Computed values

compound & symmetry & system & expt. & functional & remark & result \\
\hline
InGa$_2$AlO$_6$ & R3, no. 146 & R3-type order, 50% pairs of dissimilar atoms & - & PBE & - & formation energy from the elements -2.01 eV atom⁻¹ \\
TiReGe & P-62m, no. 189 & - & - & SevenNet-0 (machine-learned potential) & - & bulk modulus 196 GPa \\
wurtzite GaAs & P6$_3$mc, no. 186 & - & GaAs (P63mc): highest zone-centre phonon 267 cm⁻¹ (nanostructure, Raman scattering at room temperature) & PBEsol & without LO-TO splitting & highest phonon wavenumber at q = 0 (without LO–TO splitting) 268 cm⁻¹ \\
BaTiO$_2$S & Pm, no. 6 & - & - & GW (G0W0@PBEsol) & - & calculated minimum vertical band gap 3.452 eV \\
Ti$_3$O & P312, no. 149 & (0001)-plane biaxial strain: -2% & - & GFN1-xTB (tight binding) & - & DOS within ~0.4 eV of E$_F$ 2.520 states/eV per atom \\
Mg$_7$La & P4/mmm, no. 123 & (001)-plane biaxial strain: +1% & - & LDA & doubtful: it includes the strain energy of another functional's geometry & elastic strain energy 2.755 meV per atom \\
TiNbN$_2$ & I4$_1$/amd, no. 141 & - & - & PBEsol & - & average volume per atom 10.0 Å3/atom \\
GaAlN$_2$ & R3m, no. 160 & R3m-type order, 38% pairs of dissimilar atoms & - & PBEsol & - & average volume per atom 10.9 Å3/atom \\
WP & P-6m2, no. 187 & - & - & PBE & without LO-TO splitting & highest phonon wavenumber at q = 0 (without LO–TO splitting) 397 cm⁻¹ \\
ZrTaN2 & P4/mmm & - & - & PBEsol & - & formation energy from the elements -1.51 eV atom⁻¹ \\
ZrSi3C2Ge2 & P3m1 & - & - & PBE & - & DOS within ~0.2 eV of E$_F$ 0.319 states/eV per atom \\
Bi$_6$Se$_2$Te$_7$ & C2/m, no. 12 & - & - & r2SCAN+D3(BJ) & - & electron effective mass m* 0.14 m₀ \\
CdCoSeTe & Cm & on the lattice of CdMnSeTe & - & HSE06 & - & maximum local spin moment 2.494 Bohr magnetons \\
tetragonal PbVO$_3$ & - & - & volume 13.49 Å³/atom (293 K, diffraction) & PBEsol & - & average volume per atom 13.3 Å3/atom \\
fluorite TiO$_2$ & Fm-3m, no. 225 & - & TiO2 (phase not stated): Young's modulus 280 GPa (typical, dense ceramic); TiO2 (rutile, P42/mnm): shear modulus 112.44 GPa (single crystal, 298 K, Hill average from single-crystal constants, ultrasonic pulse) & PBEsol & - & Voigt–Reuss–Hill shear modulus 87.64 GPa; Hill Young's modulus E$_H$ 237.2 GPa; single-crystal elastic constant C11 629.7 GPa; single-crystal elastic constant C12 89.43 GPa; single-crystal elastic constant C44 31.31 GPa \\
Co$_2$PtAl$_2$ & I4/mmm, no. 139 & lattice fixed to that of Co$_2$CuAl$_2$ & - & PBE & - & DOS within ~0.2 eV of E$_F$ 0.959 states/eV per atom; near-E$_F$ spin polarization -54.36 %; maximum local spin moment 1.154 Bohr magnetons; directionally averaged bare plasma frequency 4.722 eV; ab-plane unscreened plasma frequency 4.842 eV; Drude plasma energy ħω_p along the c axis 4.473 eV \\
HfTaVSi6 & P2 & - & - & MACE-MPA-0 (machine-learned potential) & - & formation energy from the elements -0.42 eV atom⁻¹ \\
MnFeCo$_2$Ni$_4$ & C2/m, no. 12 & -2.4% axial strain in the [001] direction & - & PET-OMat-S (machine-learned potential) & - & average volume per atom 11.0 Å3/atom \\
Ti$_4$NiP & P4/mcc, no. 124 & (100)-plane biaxial strain: +1.5% & - & PBE & - & DOS within ~0.4 eV of E$_F$ 1.044 states/eV per atom \\
Al$_2$PAs & R3m, no. 160 & - & - & RPBE & - & harmonic average of the effective mass of holes over crystal directions 0.294 m₀ \\
K2SnBr6 & P4/mnc & - & K2SnBr6 (phase not stated): formation enthalpy -1218 kJ/mol, or -1.4026 eV/atom (298 K) & LAK & - & formation energy from the elements -1.51 eV atom⁻¹ \\
NaSb & F-43m, no. 216 & - & NaSb (monoclinic, P21/c): band gap 0.8 eV (approximate) & HSEsol & - & calculated band gap 0.00 eV \\
ZrGeSi$_2$O$_8$ & C2, no. 5 & (100)-plane biaxial strain: -4.5% & - & SevenNet-0 (machine-learned potential) & - & elastic strain energy 5.845 meV per atom; direction-averaged in-plane stress σ$_{ip}$ (positive for tension) -1.273 GPa \\
Ag$_2$AuSn & Fm-3m, no. 225 & - & - & PBEsol & - & crystal density 11.94 g/cc; mean NN distance 2.884 Å; lattice constant a 6.661 Å; average nearest-neighbor distance at the 8-coordinate Au site 2.884 Å \\
Na$_2$PtH$_4$ & I4/mmm, no. 139 & - & - & r2SCAN & - & calculated band gap 2.52 eV \\
TaSi$_4$C$_5$ & R3m, no. 160 & - & - & PET-OMat-S (machine-learned potential) & - & formation energy from the elements -0.11 eV atom⁻¹ \\
CaHfMoO$_6$ & P312, no. 149 & - & - & PBEsol & - & electron effective mass m* 1.66 m₀ \\
HfVSe4 & Pc & +1.5% biaxial strain in the (001) plane, other dimensions held & - & PBEsol & - & DOS within ~0.4 eV of E$_F$ 0.448 states/eV per atom; near-E$_F$ spin polarization 72.14 %; maximum local spin moment 1.361 Bohr magnetons; elastic strain energy 5.335 meV per atom; direction-averaged in-plane stress σ$_{ip}$ (positive for tension) 2.609 GPa \\
TiSiC$_2$ & R3m, no. 160 & - & - & PBEsol & doubtful & electron effective mass m* 0.78 m₀ \\
SrNi$_2$Ag$_3$ & P6/mmm, no. 191 & (0001)-plane biaxial strain: +1% & - & MACE-MPA-0 (machine-learned potential) & - & elastic strain energy 1.187 meV per atom; direction-averaged in-plane stress σ$_{ip}$ (positive for tension) 0.960 GPa \\
AlAs & - & - & volume 22.67 Å³/atom (diffraction) & LDA & - & average volume per atom 22.4 Å3/atom \\
GeSnO$_4$ & P-4m2, no. 115 & - & - & PBE & doubtful: the cell is unstable against strain in DFT & single-crystal elastic constant C11 181.2 GPa; single-crystal elastic constant C12 266.0 GPa; single-crystal elastic constant C13 79.72 GPa; single-crystal elastic constant C33 106.4 GPa; single-crystal elastic constant C44 -31.68 GPa \\